Within DFT-LDA, GaAlPSb in No. 156 (shear strain of +3.38% between the [0001] and [11-20] directions) (remark: without LO-TO splitting) is found to have a highest-frequency Γ mode without LO–TO splitting of 422 1/cm.
Pb2Cd2SnSe5 in No. 2 (P-1 configuration, 50% heteroatomic pairs) was studied in SG4 (remark: doubtful: it includes the strain energy of another functional's geometry), where its energy relative to the C2/m ordering equals -1.890 meV atom⁻¹.
Ti4AlC2Se in P-6m2 was studied in GAM, where its average volume per atom equals 13.5 Å³/atom.
CH4N2Se in No. 129 was studied in DFT-LDA (remark: doubtful: it relaxed to a cell whose proportions differ from the given one's by over 8%), where its bulk elastic modulus equals 29 GPa.
Sc3GaAl2N6 in Cm (+1.6% uniaxial strain along [001], other dimensions held) was studied in HSE06 hybrid DFT, where its calculated direct band gap equals 3.810 eV.
Within GGA-PBEsol, GeSiO4 in No. 113 (+0.8% isotropic strain within the (100) plane) (remark: without LO-TO splitting) is found to have a highest-frequency Γ mode without LO–TO splitting of 864 1/cm.
ZrSi5N8 in No. 82 was studied in evGW0@r2SCAN, where its calculated direct band gap equals 5.006 eV.
Ba2HfTaO6 in No. 123 was studied in r2SCAN meta-GGA, where its lowest optical-branch frequency at the BZ center (negative for an imaginary mode) equals 91.38 1/cm.
Within r2SCAN+rVV10, La2NiPdZn in Imm2 (remark: doubtful: it includes the strain energy of another functional's geometry) is found to have an E_f of -0.51 eV atom⁻¹.
Within r2SCAN meta-GGA, Zn4InPbSi2As8 in No. 38 is found to have a calculated energy gap of 0.00 eV.
Experiment gives Mn2CoGe (F-43m) a saturation moment per atom of 0.7475 μB (polycrystal, 5 K, SQUID). Within optPBE-vdW, Mn2CoGe in No. 123 is found to have a magnetization M of 1.33 μB per atom.
Within MACE-MPA-0 (machine-learned potential), FeCSi in C2/m (remark: not the ground state; doubtful: it relaxed to a cell whose proportions differ from the given one's by over 8%) is found to have an E_f of 0.21 eV atom⁻¹.
Within SCAN0, Zn2SnSiSb4 in No. 82 is found to have an average volume per atom of 28.8 Å³/atom.
Within r2SCAN meta-GGA, UCuP2 in P4/nmm (remark: doubtful; without LO-TO splitting) is found to have a highest-frequency Γ mode without LO–TO splitting of 336 1/cm.
Hg2GeTe4 in No. 121 was studied in SCAN0, where its strong-absorption onset (α = 10 μm⁻¹) equals 2.330 eV, its optical reflectivity at a wavelength of 589 nm equals 32.46 %, its real part of the complex refractive index at 589 nm equals 3.635, its Im(ñ) at 589 nm equals 0.213, its real part of the complex refractive index at 193 nm equals 1.714 and its Im(ñ) at 193 nm equals 1.927.
Within SCAN, Ti3Fe4Ga in No. 123 is found to have an optical reflectivity at a wavelength of 589 nm of 55.39 %, a real part of the complex refractive index at 589 nm of 5.107, an Im(ñ) at 589 nm of 2.914, a real part of the complex refractive index at 193 nm of 1.067 and an Im(ñ) at 193 nm of 2.471.
When CoPd3 (phase not stated) is measured, the saturation moment per atom is 0.85 μB (extrapolated to 0 K and infinite field, magnetic induction). CoPd3 in No. 59 (↑↓↑↓ spin order) was studied in AM05, where its magnetization M equals 0.00 μB per atom.
Within r2SCAN-L, MnAu5 in No. 59 (AFM, alternating (010) planes) is found to have a magnetization M of 0.00 μB per atom.
Within HSE06+D3, TlInCl6 in No. 5 (-1.2% isotropic strain within the (001) plane) (remark: doubtful) is found to have a m_h* (harmonic average over directions) of 2.219 m₀.
Zr3PtPdNiGa3 in No. 189 was studied in GGA-PBEsol, where its calculated energy gap equals 0.00 eV.
Within PBEsol+DMFT, Ag2MnGaSe4 in Ama2 is found to have a calculated energy gap of 0.00 eV.
Within PET-OMat-S (machine-learned potential), CoB2SnO6 in No. 148 (remark: without LO-TO splitting) is found to have a highest-frequency Γ mode without LO–TO splitting of 1201 1/cm.
MgIn2SiO6 in No. 148 (using the MgY2SiO6 cell parameters) was studied in r2SCAN+rVV10, where its m_h* (harmonic average over directions) equals 2.252 m₀.
W2VS4Se2 in No. 156 (FM ordering) was studied in r2SCAN+D3(BJ) (remark: doubtful: it includes the strain energy of another functional's geometry), where its E_f equals -0.93 eV atom⁻¹.